{"compound": "Ti5NiGe3Si3", "space_group": "Imm2", "method": "SevenNet-l3i5 (machine-learned potential)", "remark": "doubtful: it relaxed to a cell whose proportions differ from the given one's by over 8%; without LO-TO splitting", "highest zone-center phonon [cm⁻¹]": 382}
{"compound": "ordered Ba0.5Sr0.5Ge3", "space_group": "Fm-3m", "method": "GGA-PBE", "remark": "doubtful", "density of states within about 0.2 eV of the Fermi level [states/eV per atom]": 0.343}
{"compound": "YNi5", "space_group": "P6/mmm", "method": "PET-OMat-S (machine-learned potential)", "volume [Å³ per atom]": 13.5, "experiment": "volume 13.58 Å³/atom (diffraction)"}
{"compound": "Co3Sn2S2", "space_group": "R-3m", "system": "+1% biaxial strain in the (0001) plane", "method": "GGA-PBE", "magnetic moment [μB per atom]": 0.14, "experiment": "unstrained Co3Sn2S2 (R-3m): saturation moment per atom 0.1243 μB (powder, magnetisation)"}